First-principles data

We ran DFT-r2SCAN on Pt1 Ru1 W6 (Pm-3) and found that its B0 is 318 GPa.
We ran DFT-r2SCAN on α-Pt2Si and found that its net magnetization is 0.00 Bohr magnetons per atom.
We ran r²SCAN+rVV10 on Ag1 Cd2 In1 S4 (Cm) and found that its G-modulus is 14 GPa and its E is 40 GPa.
When Dy1 S2 (P21/c) is calculated with DFT-HSE06 (remark: 4f levels left out), the calculated lowest direct bandgap is 1.86 eV.
We ran DFT-r2SCAN on Ge2 H1 N3 (P-3) and found that its B0 is 87 GPa.
We ran Boltzmann equation in r²SCAN+U on O6 Pt2 Ti1 (P21212) and found that its wave-like tunneling fraction of the lattice thermal conductivity at 300 K from the Boltzmann transport equation with r2SCAN+U is 1.99 %, its ratio of maximum to minimum directional lattice thermal conductivity at 300 K from the Boltzmann transport equation with r2SCAN+U is 1.10, its κ_lat along the lowest-conductivity axis (T = 300 K, BTE, r²SCAN+U) is 17.59 W/(m K), its r2SCAN+U BTE mode-averaged phonon linewidth normalized by frequency at 300 K is 1.03 % and its average lattice thermal conductivity at 300 K from the Boltzmann transport equation with r2SCAN+U is 18.78 W/(m K).
When the Co4 Fe3 Mn1(310) surface (Im-3m) is calculated with DFT-r2SCAN, the E_surf is 2.91 J/m2.
When scheelite-type LuVO4 (I41/a) is calculated with r²SCAN+U, the E_f is -3.16 eV/atom.
When AlVO4 (Cmcm) (temperature: 300) is calculated with Boltzmann equation in PET-MAD, on a structure that the potential relaxed and DFT didn't, the MLIP-BTE ⟨κ_lat⟩ at 300 K is 21.93 W/(m K), the MLIP-BTE lattice thermal conductivity κL in the best-conducting direction at 300 K is 25.26 W/(m K), the smallest eigenvalue of κ_lat (ML potential, phonon BTE, T = 300 K) is 18.63 W/(m K), the κph anisotropy ratio (max/min, 300 K, MLFF + BTE) is 1.36, the mean lattice contribution to the thermal conductivity at 300 K with all elements monoisotopic (Boltzmann equation, machine-learnt potential) is 21.96 W/(m K) and the mean relative phonon linewidth at 300 K (BTE, machine-learning potential) is 0.95 %.
We ran r²SCAN+rVV10 on Ga1 In1 Se3 (Cmc21) and found that its cell volume per atom is 26.6 A^3/atom.
When Na1 S1 Sr1 (P4/nmm) is calculated with DFT-r2SCAN, the smallest principal value of ħω_p is 1.18 eV, the median-to-maximum ratio of the plasma frequencies along the three principal axes is 1, the solar absorptance of a flat surface is 67 %, the visible light transmittance of a film 10 nm thick is 64 %, the plasmonic quality factor −ε1/ε2 at 633 nm is 0.00 and the reflectance R at λ = 633 nm is 23 %.
We ran DFT-HSE06 on stannite Cu2ZnSiTe4 (I-42m) and found that its E_f is -0.31 eV/atom.
We ran r²SCAN+rVV10 on Mg2 Ru1 Y2 (I4/mmm) and found that its cell volume per atom is 23.6 A^3/atom.
We ran DFT-r2SCAN on Au1 Be10 Cu4 Ga5 S20 (I-4) (temperature: 300) and found that its fractional four-phonon contribution to the inverse lifetime of heat-carrying phonons at 300 K from Boltzmann transport theory at the r2SCAN level is 11.1 % and its κ-weighted median phonon MFP (r2SCAN, BTE, 300 K) is 25.6 nm.
Measurements on Gd2 O7 Ti2 (Fd-3m) find a formation enthalpy of -3823 kJ/mol, or -3.602 eV/atom (high-temperature oxide melt solution calorimetry). We ran r²SCAN+U on Gd2 O7 Ti2 (Fd-3m) and found that its E_f is -3.62 eV/atom.
We ran Boltzmann equation in r²SCAN on Nb1 O6 Ta2 Y1 (Cmcm) (temperature: 300) and found that its isotropic average of the lattice thermal conductivity at 300 K at the r2SCAN level is 21.8 W/(m K), its 300 K lattice thermal conductivity (LTC) in the lowest-κ direction from r2SCAN Boltzmann transport calculations is 9.36 W/(m K), its κL anisotropy (max/min) at 300 K from the r²SCAN phonon BTE is 3.01, its average phonon linewidth-to-frequency ratio at 300 K from the Boltzmann transport equation with r2SCAN is 0.46 % and its ratio of coherence conductivity κc to total lattice thermal conductivity κL at 300 K (BTE with the r2SCAN functional) is 0.68 %.
When Bi3 Se6 Te1 (P21/m) is calculated with G0W0 from r²SCAN, the excited-electron lifetime at 2 eV from one-shot GW is 17.7 fs, the electron λ_inel (2 eV, G₀W₀) is 5.0 nm and the electron λ_inel (5 eV, G₀W₀) is 1.5 nm.
We ran Boltzmann equation in PET-OMat, on a structure that the potential relaxed and DFT didn't on Ba1 O6 Os2 (P-31m) (temperature: 300) and found that its MLIP-BTE ⟨κ_lat⟩ at 300 K is 3.40 W/(m K), its MLIP-BTE lattice thermal conductivity κL in the best-conducting direction at 300 K is 4.20 W/(m K), its smallest eigenvalue of κ_lat (ML potential, phonon BTE, T = 300 K) is 1.80 W/(m K), its κph anisotropy ratio (max/min, 300 K, MLFF + BTE) is 2.33, its mean lattice contribution to the thermal conductivity at 300 K with all elements monoisotopic (Boltzmann equation, machine-learnt potential) is 3.41 W/(m K) and its mean relative phonon linewidth at 300 K (BTE, machine-learning potential) is 2.13 %.
When Al1 As4 Ga1 Hg1 Si1 (P222) is calculated with DFT-HSE06, the calculated lowest direct bandgap is 0.55 eV, the calculated band gap with SOC is 0.48 eV, the D_calc is 5.52 g/cc and the energy relative to competing phases is 69 meV per atom.
When Zr3TiO8 (P1) is calculated with DFT-r2SCAN, the cell volume per atom is 11.4 A^3/atom.
When La8Mg2P3S6 (P-3m1) is calculated with r²SCAN+rVV10, the E_f is -2.01 eV/atom.
When Mo2 Ta1 (P4/mmm) is calculated with DFT-r2SCAN, the B0 is 254 GPa.
We ran DFT-r2SCAN on NaCaTiTaO6 (Pc) and found that its E_f is -3.16 eV/atom.
When SiAs4S8 (I-4) is calculated with r²SCAN+rVV10, the E_f is -0.27 eV/atom.